First-principles data

orthorhombic dirubidium trisulfide (Rb2S3) [No. 36] / r²SCAN+rVV10 / B_0: 19 GPa
orthorhombic sodium tellurate(VI) (Na2TeO4) [No. 60] / DFT-r2SCAN / B_0: 72 GPa
Ag2AsPS4 [P1] / r²SCAN+rVV10 / B_0: 25 GPa
hexagonal BaPd3Au2 [No. 191] / DFT-r2SCAN / B_0: 105 GPa
monoclinic SrCaCuO3 [No. 12] / DFT-r2SCAN / B_0: 116 GPa
monoclinic Sc2HfTiN4 [No. 10] / DFT-r2SCAN / B_0: 246 GPa
tetragonal Hf8N5 [No. 115] / DFT-r2SCAN / B_0: 213 GPa
rhombohedral indium sulphide (In2S3) [No. 148] / DFT-r2SCAN / B_0: 61 GPa [measured: In2S3 (I41/amd): bulk modulus = 57 GPa (powder, 300 K, synchrotron X-ray diffraction in a diamond anvil cell)]
orthorhombic Y3BS6 [No. 36] / DFT-r2SCAN / B_0: 71 GPa
hexagonal Th5Pb4 [No. 193] / DFT-r2SCAN / B_0: 76 GPa
rhombohedral Sc4Ni2RhCu [No. 166] / DFT-r2SCAN / B_0: 117 GPa
tetragonal SrMg4Au5 [No. 123] / DFT-r2SCAN / B_0: 79 GPa
tetragonal ScGe2TaO8 [No. 119] / DFT-r2SCAN / B_0: 222 GPa
triclinic RbH2I3O9 [No. 1] / DFT-r2SCAN / B_0: 23 GPa
rhombohedral KZr2(AsO4)3 [No. 167] / DFT-r2SCAN / B_0: 102 GPa
monoclinic Bi4ZnO9 [No. 13] / DFT-r2SCAN / B_0: 87 GPa
monoclinic Y2Mo4O15 [No. 14] / DFT-r2SCAN / B_0: 47 GPa
monoclinic Ca3P4O13 [No. 15] / DFT-r2SCAN / B_0: 73 GPa
C18H12AuS12 [P-1] / r²SCAN+rVV10 / B_0: 19 GPa
Ti2Mo [C2/m] / DFT-r2SCAN / B_0: 151 GPa
orthorhombic MgThN2 [No. 62] / DFT-r2SCAN / B_0: 157 GPa
triclinic C6H2N2S2 [No. 2] / r²SCAN+rVV10 / B_0: 15 GPa
tetragonal Mg30CoAlO32 [No. 123] / r²SCAN+U / B_0: 168 GPa
triclinic MnGa2SeS3 [No. 1] / DFT-r2SCAN / B_0: 43 GPa